Calculated properties

1. PbGeAs2 (R3m, rhombohedral), constrained to the PbSiAs2 lattice: LDA density of electronic states g(E) within roughly 0.2 eV on either side of the Fermi level 0.250 states/eV per atom, Fermi velocity averaged over the Fermi surface 5.114 10⁵ m/s
2. TiPtSi (F-43m, cubic): PBE lattice parameter a 5.899 Å, crystal density 8.768 g/cm^3, average nearest-neighbour interatomic distance 2.554 Å, smallest first-neighbour distance of platinum 2.554 Å, longest Pt–X distance (X = first-shell neighbor) 2.554 Å
3. CuAsSe2 (I-42d, tetragonal): PBEsol energy relative to the R3m phase 30.56 meV per atom
4. MgTiO3 (P4mm, tetragonal): PBEsol (remark: doubtful) directional harmonic mean hole mass ⟨1/mh*⟩⁻¹ 1.390 m0
5. Li2PdAl (F-43m, cubic): PBEsol crystal density 4.450 g/cm^3, average nearest-neighbour interatomic distance 2.613 Å, lattice parameter a 6.035 Å, mean Pd-site bond distance (CN = 8) 2.613 Å; vs experiment: a = 6.033 Å (diffraction)
6. AuIn2 (Fm-3m, cubic): r²SCAN average volume per atom 23.7 Å³ per atom; vs experiment: volume = 22.91 Å³/atom (diffraction)
7. ordered Zr0.5Hf0.5O2 (P-4m2, tetragonal), external pressure of 12 GPa: HSE06@PBE calculated E_gap 6.25 eV
8. PbCd3Se2Te2 (Pm, monoclinic): SevenNet-l3i5 (machine-learned potential) lowest optical phonon frequency at Γ (imaginary shown as negative) 10.97 1/cm
9. MnZnTiO4 (Imma, orthorhombic), under uniaxial strain of -0.75% in the [001] direction: PBE longest O–X distance (X = first-shell neighbor) 2.233 Å, average lateral strain 0.249 %
10. Au3Zn3Ga2 (Amm2, orthorhombic), constrained to the Cd3Zn3Ga2 lattice: PBEsol (remark: doubtful) density of electronic states g(E) within roughly 0.2 eV on either side of the Fermi level 0.264 states/eV per atom
11. L10 TiGa: PBE lowest optical phonon frequency at Γ (imaginary shown as negative) 190.9 1/cm
12. ordered Mg0.5Zn0.5O (P-4m2, tetragonal), biaxially strained by +1% in the (001) plane: PBE (remark: without LO-TO splitting) highest-frequency Γ mode without LO–TO splitting 516 1/cm
13. La2AgInSb4 (P-4m2, tetragonal), external pressure of 6 GPa: revPBE calculated E_gap 0.00 eV
14. Al2NP (P3m1, trigonal), biaxially strained by +1% in the (0001) plane: PBEsol E_strained − E_unstrained 1.804 meV per atom, mean in-plane stress σ∥ (positive = tensile) 1.956 GPa
15. YCo5 (P6/mmm), -0.5% biaxial strain in the (10-10) plane: PBE magnetic moment 1.17 μB per atom; vs experiment: unstrained YCo5 (CaCu5 type, P6/mmm): saturation moment per atom = 1.39 μB (4.2 K)
16. CaLa2TiO6 (R-3, rhombohedral): PBE formation energy per atom -3.29 eV per atom
17. stannite Cu2CdSnSe4, biaxially strained by +3% in the (001) plane: PBE (remark: doubtful) perpendicular strain ε⊥ along the (001) normal -3.885 %
18. Ni2SeO (P4/mmm, tetragonal): WC (remark: doubtful) magnetic moment 0.21 μB per atom
19. Tl3AlGa2S3Se3 (Cm, monoclinic): PET-MAD-S 1.6+D3(BJ) (machine-learned potential) incompressibility 32 GPa
20. CaAs2O6 (P-31m, trigonal): HSE06@PBE calculated E_gap 5.03 eV
21. AlGaMgSe4 (R3m, rhombohedral): MACE-MPA-0 (machine-learned potential) average volume per atom 24.6 Å³ per atom
22. Ti4Al2CN (P-3m1): PBE electronic DOS g(EF) 0.501 states/eV per atom
23. Cu3AsSe2S2 (Cmm2, orthorhombic), constrained to the Cu3TaSe2S2 lattice: r²SCAN (remark: doubtful) density of electronic states g(E) within roughly 0.2 eV on either side of the Fermi level 0.247 states/eV per atom
24. Ti (Im-3m): optB86b-vdW average volume per atom 16.7 Å³ per atom; vs experiment: volume = 17.68 Å³/atom (298 K, diffraction)